First-principles data

tetragonal Rb2FBr in P4/mbm was studied in WC, where its calculated band gap equals 3.90 eV.
cadmoselite (cadmium selenide) (+1.5% biaxial strain in (0001), no Poisson relaxation) was studied in DFT-HSE06, where its calculated band gap equals 1.57 eV. Experimentally, unstrained CdSe (hexagonal, P63mc) has a band gap of 1.7 eV.
A sheet of WSe2 was studied in HSEsol, where its calculated band gap equals 2.27 eV.
MgZn3Se4 in Pmm2 was studied in LAK, where its calculated band gap equals 2.44 eV.
Li3Ag2F5 in Immm (+1.6% biaxial strain in the (001) plane) was studied in DFT-r2SCAN, where its calculated band gap equals 1.47 eV.
Within HSE06@PBE, defect chalcopyrite ZnGa2S4 in I-4 is found to have a calculated band gap of 3.46 eV.
alpha-zirconium monosilicide (-2.4% biaxial strain parallel to (001)) was studied in DFT-PBEsol, where its calculated band gap equals 0.00 eV. As measured, unstrained ZrSi (B27, Pnma) has a band gap of 0 eV (metallic, no gap).
W3ReSe2Te6 in Pm was studied in r2SCAN+D3(BJ), where its calculated band gap equals 0.00 eV.
Within PBE0@PBE, rhombohedral Zn2InAl3O8 in R-3m is found to have a calculated band gap of 5.27 eV.
Within DFT-PBEsol, MgAgAs-type ScAuSn (remark: doubtful: the gap is so narrow that the bands may be crossed or inverted) is found to have a calculated band gap of 0.13 eV.
orthorhombic Ni2InBi in Immm was studied in DFT-PBEsol, where its calculated band gap equals 0.00 eV.
Within PBE0@PBE, MoSSe in P-3m1 is found to have a calculated band gap of 1.69 eV. Experimentally, MoSSe (P3m1) has a band gap of 1.96 eV (film, 1 layer, 13 K, scanning tunnelling spectroscopy).
rock-salt lead(II) telluride was studied in DFT-HSE06, where its calculated band gap equals 1.04 eV. Measurements on it find a band gap of 0.31 eV (cubic, 298 K).
monoclinic In2GaSe3 in C2/m was studied in DFT-r2SCAN, where its calculated band gap equals 1.15 eV.
Within SCAN, cubic Co3Fe in Pm-3m is found to have a calculated band gap of 0.00 eV.
tetragonal PbTiO2S in P4/mmm was studied in DFT-PBEsol, where its calculated band gap equals 0.21 eV.
hexagonal PdCo3 in P-6m2 was studied in DFT-PBEsol, where its calculated band gap equals 0.00 eV.
Within MS2, B2AlP2Sb in P3m1 is found to have a calculated band gap of 0.89 eV.
Within B3LYP, tetragonal AgLaNb2O7 in I-4m2 is found to have a calculated band gap of 2.73 eV.
Within DFT-PBEsol, CdMg4STe4 in Imm2 is found to have a calculated band gap of 1.64 eV.
tetragonal Ga2AlPAs2 in I-4m2 was studied in DFT-PBEsol, where its calculated band gap equals 1.27 eV.
Within HSE06@PBE, Ga2AlBAs4 in Pm is found to have a calculated band gap of 0.77 eV.
Within DFT-PBEsol, AgNaClBr in P3m1 is found to have a calculated band gap of 1.90 eV.
Within HSE06@PBE, B2 rubidium chloride (-0.5% biaxial strain parallel to (110)) is found to have a calculated band gap of 6.46 eV. As measured, unstrained RbCl (Fm-3m) has a band gap of 8.3 eV.